Computed values

Task: estimate the RPBE result for fct CoPt.
Answer: density of states N(E) averaged over approximately E_F ± 0.2 eV 1.147 states/eV per atom, average Fermi velocity 3.697 10⁵ m/s, spin polarization ratio near the Fermi energy -65.81 % and largest local spin magnetic moment μ_spin 1.982 μB
As measured, it has an ordered moment of 1.7 μB (for Co, on a powder).